At the r²SCAN+U level, PtCoY2O6 (space group P2_1/c, No. 14) shows an elastic constant (C11) of 248 GPa, an elastic constant (C12) of 161 GPa, an elastic constant (C13) of 125 GPa, an elastic constant (C22) of 319 GPa, an elastic constant (C23) of 165 GPa and an elastic constant (C33) of 238 GPa.
According to r2SCAN meta-GGA, rocksalt YS (space group Fm-3m, No. 225) has an elastic constant (C11) of 243 GPa, an elastic constant (C12) of 29.0 GPa and an elastic constant (C44) of 26.5 GPa. As measured, YS (Fm-3m) has a C11 of 250 GPa, a C12 of 20 GPa and a C44 of 30 GPa.